| crystal | symmetry | system | theory | remark | result | experiment |
|---|---|---|---|---|---|---|
| FeAuNi2 | Pmma | - | EAM (force field) | - | GH 36.18 GPa; Hill Young's modulus EH 99.32 GPa; Poisson's ratio from the Hill-averaged bulk and shear moduli 0.373; polycrystalline longitudinal sound velocity 3.828 km/s; transverse wave speed cT in a polycrystalline solid 1.724 km/s; Debye temperature ΘD from the average sound velocity 248.6 K | - |
| PtFe | #166 | - | WC | not the ground state | magnetic moment per atom 0.00 μ_B/atom | PtFe (L1_0, P4/mmm): saturation moment per atom 1.7 μB (approximate value, magnetometry) |
| Cu₃Sn | #221 | - | r2SCAN meta-GGA | - | calculated bandgap 0.00 eV | Cu3Sn (Cmcm): band gap 0 eV (metallic, no gap) |
| ordered TiPtSi₀.₅Ge₀.₅ | #115 | (001) biaxial strain, ε = -0.8% | PET-OMat-S (machine-learned potential) | - | E_strain 1.331 meV per atom; average in-plane stress (tensile positive) -1.532 GPa | - |